First-principles data

- rhombohedral Ni$_3$TeO$_6$ (R3): HSE06 hybrid DFT (remark: the magnetic order is undecided) largest atom-resolved magnetic moment 1.71 Bohr magnetons, μ_0M_s 0.00 T, energy of the lowest non-ferromagnetic order relative to the ferromagnetic state -8 meV per magnetic atom; vs experimental value: ordered moment = 2.03 μB (for Ni, neutron powder diffraction)
- orthorhombic AgSi$_2$P$_3$ (Cmc2$_1$): r2SCAN+rVV10 V/N 19.3 Å3/atom
- cubic Sn$_2$K$_2$O$_3$, (201) surface plane: r2SCAN meta-GGA (remark: on (201), N nearest to Sn, H to O) kinetic barrier to dissociation of surface-bound NH$_3$ with the r2SCAN meta-GGA 0.02 eV, energy of the NH$_3$ dissociation transition state with the r2SCAN functional -1.14 eV
- orthorhombic Zn$_2$HgSi$_3$As$_6$ (Fdd2), (010) surface plane: r2SCAN meta-GGA surface energy 0.67 J m⁻²